Computed values

TlScS2 (#194), +5.4% shear strain between [0001] and [1-100] by DFT-LDA → calculated band gap 0.67 eV [observed: unstrained TlScS2 (P63/mmc): band gap = 1.51 eV (optical)]
MoWS4, 2D sheet by DFT-LDA → electron affinity 4.18 eV
InAlSc2Y2P6 (#10) by r2SCAN meta-GGA → volume 20.3 Å³ per atom
Ni9Pt2Co (#123) by PET-OMat-S (machine-learned potential) → shear modulus (Hill average) 90.13 GPa, Young's modulus (Hill average) 235.6 GPa, elastic constant C11 279.5 GPa, elastic constant C12 163.9 GPa, elastic constant C13 166.0 GPa, elastic constant C33 280.5 GPa
Co4HfNbSi4 (Cmmm), +0.8% biaxial strain in the (010) plane by MACE-MPA-0 (machine-learned potential) → volume 13.1 Å³ per atom
SnCdMg4O6 (#164) by PET-OMat-S (machine-learned potential) → lowest optical phonon at the zone centre (negative if imaginary) -57.44 cm⁻¹
Fe2AlB2 (Cmmm), +0.8% biaxial strain in the (001) plane by GGA-PBE → volume 9.3 Å³ per atom [observed: unstrained Fe2AlB2 (Cmmm): volume = 9.28 Å³/atom (diffraction)]
Ni9Pt2Fe (#65), +1.5% biaxial strain in the (001) plane by SevenNet-0 (machine-learned potential) → energy relative to the unstrained cell 2.509 meV/atom, mean in-plane stress, positive in tension 2.154 GPa
SnSi4C5 (#160) by GGA-PBEsol → hole mass (harmonic mean over directions) 0.607 m_e
SnSi2Ge3 (#44), +1% uniaxial strain along [001] by optB88-vdW → volume 24.7 Å³ per atom
GaCoMn2N (#123) by GGA-PBEsol (remark: doubtful: it includes the strain energy of another functional's geometry) → energy of formation -0.37 eV per atom
LuYLa2O6 (#6), -3% uniaxial strain along [100] by GGA-PBE (remark: doubtful) → hole mass (harmonic mean over directions) 5.896 m_e
chalcopyrite copper gallium diselenide by SevenNet-0 (machine-learned potential) → volume 22.6 Å³ per atom [observed: volume = 21.76 Å³/atom (293 K, diffraction)]
O3I, 2D sheet by HSE06@PBE → ionization potential 9.32 eV
B1 indium nitride, on the lattice of ScN by revPBE → calculated band gap 0.67 eV [observed: unstrained InN (wurtzite, P63mc): band gap = 0.67 eV (300 K)]
V3Nb2ZrN6 (#156) by RPBE → density of states within about 0.4 eV of the Fermi level 0.426 states/eV per atom
AlScN2 (#156) by PW91 → calculated smallest direct gap 3.305 eV
Nb2LiKO6 (#160), R3m order with 70% unlike pairs by WC → hole mass (harmonic mean over directions) 2.130 m_e
SnVSe4, 2D sheet by GGA-PBE (remark: doubtful) → net moment 0.16 μB per atom
titanium tetrachloride (TiCl4) (#13), on the lattice of HfCl4 by PBE+D3(BJ) (remark: doubtful) → hole mass (harmonic mean over directions) 3.181 m_e
Ni3Mg3As4 (#215) by revTPSS (remark: doubtful: it includes the strain energy of another functional's geometry) → energy of formation -0.25 eV per atom
SnSi2 (#74) by PET-MAD-S 1.6 (machine-learned potential) → volume 24.3 Å³ per atom
alpha-hafnium by GGA-PBEsol → volume 21.6 Å³ per atom [observed: volume = 22.35 Å³/atom (diffraction)]
TaTi2HfO8 (#65) by r2SCAN meta-GGA → net moment 0.08 μB per atom
InSc6N7 (#71), -3% uniaxial strain along [010] by GGA-PBE → lattice constant a 3.244 Å, lattice constant b 4.410 Å, lattice constant c 22.67 Å, density 4.942 g/cm³, mean distance to the nearest neighbour 2.206 Å, shortest distance from In to its first shell of neighbours 2.205 Å
AlFeNSb (#156) by GGA-PBE → calculated band gap 0.00 eV
NiRuSi2 (#123), at 1.5 GPa by PET-OMat-S (machine-learned potential) → lowest optical phonon at the zone centre (negative if imaginary) 111.1 cm⁻¹
Cd2SSe (P3m1), +1.5% uniaxial strain along [0001], other dimensions held by MACE-MPA-0+D3(BJ) (machine-learned potential) (remark: without LO-TO splitting) → top optical phonon 248 cm⁻¹
GaB7N8 (#44), at 1 GPa by B3LYP → calculated band gap 2.73 eV
V2Ti3N5 (#166), at 10 GPa by TPSS (remark: doubtful) → density of states within about 0.2 eV of the Fermi level 0.479 states/eV per atom
NiW3 (#221) by PW91 → calculated band gap 0.00 eV
HfZrO4 (P-4m2), +1.12% shear strain between [110] and [001] by GLLB-SC (remark: doubtful) → hole mass (harmonic mean over directions) 1.722 m_e